First-principles data

| crystal | symmetry | system | method | remark | result | experiment |
|---|---|---|---|---|---|---|
| In3GaTeSe3 | R3m | - | DFT-r2SCAN | - | mean atomic volume 31.1 Å³/atom | - |
| MnSr8Ge | P4/nmm | (001) facet | DFT-r2SCAN | - | surface energy γ 0.29 J m-2 | - |
| HoScHg | Pnma | - | DFT-r2SCAN | - | E_f -0.46 eV/atom | - |
| CsSnCl3 | R3c | - | DFT-HSE06 | - | calculated direct gap E_g^dir 3.47 eV | CsSnCl3 (cubic perovskite, Pm-3m): band gap = 2.83 eV (powder, 300 K, UV-visible diffuse reflectance) |
| La6CuCd | P-6 | - | DFT-r2SCAN | - | crystallographic density D_x 6.69 g/cm3; formation energy ΔE_cp relative to the most competing phases 39 meV per atom; cohesion energy 3.67 eV/atom; total density of states (TDOS) at E_F 0.97 per eV per atom | - |
| Mo2W6V3 | C2/m | - | DFT-r2SCAN | - | E_f -0.09 eV/atom | - |
| Al2ReMoSi2 | P4mm | - | DFT-r2SCAN | - | shear modulus G 138 GPa; modulus of elasticity 338 GPa | - |
| AlS2 | R3m | - | rev-vdW-DF2 | - | magnetic moment per atom 0.00 μ_B/atom | - |
| β-PbO | Pbcm | - | a learned potential | - | energy of the lowest competing structure found in a search relative to this crystal (both relaxed with a machine-learning potential, not DFT) -4 meV per atom | - |
| Al2MgSiN4 | I-42m | - | DD-r²SCANH | - | difference between the lowest direct and fundamental band gaps (E_dir − E_g) in DD-r2SCANH 0.21 eV | - |
| LiLaMg2 | Cmcm | - | DFT-r2SCAN | - | mean atomic volume 26.2 Å³/atom | - |
| VLiCl6 | R-3 | (01-15) facet | r²SCAN+rVV10 | may be polar | surface energy γ 0.25 J m-2 | - |
| Nb2TiHfC2N2 | P4/mmm | - | DFT-PBEsol | - | compression modulus 296 GPa | - |
| GeO2 | C2/c | - | B3LYP | - | magnetic moment per atom 0.00 μ_B/atom | - |
| Ga3In2O6N | R3m | temperature: 300 | DFT-PBEsol | - | lattice thermal conductivity κ_l parallel to c at T = 300 K from Boltzmann transport calculations with the PBEsol functional 13.39 W/m-K | - |
| ZnMo3Te2Se2 | P-1 | - | r²SCANh | - | calculated bandgap energy 1.30 eV | - |
| Sn9Ca2Ba4O24 | C2/m | - | DFT-HSE06 | - | calculated direct gap E_g^dir 4.20 eV | - |
| CsK8Br | P4/nmm | - | optB86b-vdW | - | E_f -0.36 eV/atom | - |
| Be2GeO4 | Pc | - | DFT-r2SCAN | - | direction-averaged CLTE at 300 K (full QHA with r2SCAN) 4.1 ppm/K; r²SCAN fraction of the positive part of CTE(300 K) compensated by modes with γ_i < 0 0.00 % | - |
| In6S7 | P21/m | - | AMSET without the carriers' screening of phonons (r²SCAN's bands fitted to HSE06's, with spin-orbit coupling) | - | electron mobility at 300 K (AMSET) 35 cm²/Vs; n-type PF_max at 300 K calculated with AMSET 3.6 μW/(cm K²); AMSET thermopower at n = 10¹⁹ cm⁻³ and T = 300 K -201 μV K⁻¹; peak dimensionless figure of merit for electron carriers at 300 K with an assumed phonon thermal conductivity κ_ph 0.09; AMSET electron mobility along the second-best axis at 300 K 35 cm²/Vs; intrinsic electron–polar-phonon scattering rate at 300 K 123.8 per ps | - |
| Pb4CaSe5 | I4/m | temperature: 600, bands: hse06, carriers: electrons, doping: 19 | strained cells' levels (r²SCAN, without spin-orbit coupling) | - | electron deformation potential 1.2 eV | - |
| thiospinel CoRh2S4 | Fd-3m | (311) surface | r²SCAN+rVV10 | - | surface energy γ 1.33 J m-2 | - |
| Bi2GeTe4 | R-3m | - | r²SCAN, of the electrons alone, at long wavelengths | - | birefringence 1.073; index of refraction 5.421 | - |
| Ba4Bi2Cd2O12 | Cm | - | DFT-r2SCAN | - | mean atomic volume 16.4 Å³/atom | - |